Calculated properties

DFT-PBEsol gives spinel MnGa2O4 (+1.5% [110] uniaxial strain) a largest atomic spin magnetic moment of 4.338 μ_B, an elastic strain energy of 1.247 meV/atom and a σ (uniaxial, tension positive) of 2.607 GPa. Experimentally, MnGa2O4 (spinel, Fd-3m) has an ordered moment of 3.6 μB (for Mn, Mn2+ on tetrahedral A sites, neutron diffraction).
HSE06@PBE predicts that AsSbSTe2 [Cm] has a calculated energy band gap of 0.45 eV.
rev-vdW-DF2 gives CdTeMoO6 [P-42_1m] ((001) in-plane biaxial strain of -4.5%, no out-of-plane cell relaxation) an average nearest-neighbor distance of 1.874 Å, a shortest center-to-vertex distance in the Mo coordination polyhedron of 1.736 Å and a first-shell Mo bond distance (max.) of 1.837 Å.
HSE06@PBE predicts that zincblende ZrC [F-43m] has a calculated smallest direct gap of 1.151 eV.
DFT-PBEsol gives PtNi3Al4 [R3] (-0.5% uniaxial strain along [0001]) an elastic strain energy of 0.198 meV/atom and a σ (uniaxial, tension positive) of -0.978 GPa.
rev-vdW-DF2 gives NbW3Se5Te3 [Cm] ((100) in-plane biaxial strain of +3%, no out-of-plane cell relaxation) an elastic strain energy of 22.76 meV/atom and a half-trace of the in-plane stress tensor (compression negative) of 4.913 GPa.
revPBE gives GeSi11 [P-4m2] (under biaxial strain of +3.6% in the (001) plane) an elastic strain energy of 25.55 meV/atom and a half-trace of the in-plane stress tensor (compression negative) of 5.172 GPa.
optB86b-vdW predicts that Co [Im-3m] has a density of states within about 0.2 eV of the Fermi energy of 1.521 states/eV per atom, a ⟨vF⟩ of 3.097 10⁵ m/s, a DOS spin polarization near EF of -81.19 % and a largest atomic spin magnetic moment of 1.693 μ_B. When Co (Im-3m) is measured, the ordered moment is 1.7 μB (film, for Co).
WC predicts that Re3Cr3Pt2 [Amm2] (remark: doubtful: it includes the strain energy of another functional's geometry) has a formation energy per atom of -0.11 eV/atom.
DFT-r2SCAN gives Mo2P3F3 [Cmmm] a calculated energy band gap of 0.00 eV.
PET-OMat-S (machine-learned potential) gives Ta3Nb2Ru5 [P2/m] a B0 of 236 GPa.
DFT-r2SCAN predicts that AgInOTe [P3m1] has a density of states within about 0.2 eV of the Fermi energy of 0.399 states/eV per atom and a ⟨vF⟩ of 4.900 10⁵ m/s.
DFT-r2SCAN predicts that Zn4SeTe3 [P-4m2] has a calculated smallest direct gap of 1.620 eV.
HSE06@PBE predicts that Na2TaNbO6 [Fm-3m] has a calculated smallest direct gap of 3.798 eV.
SevenNet-l3i5 (machine-learned potential) predicts that BaSrPb2O6 [P4/mmm] has a mean atomic volume of 16.2 Å³ per atom.
DFT-PBE predicts that Mn3Ni3AsP2 [P-6] (+2.4% biaxial strain in the (0001) plane) has a density of states within about 0.2 eV of the Fermi energy of 0.742 states/eV per atom, a DOS spin polarization near EF of -57.80 % and a largest atomic spin magnetic moment of 2.421 μ_B.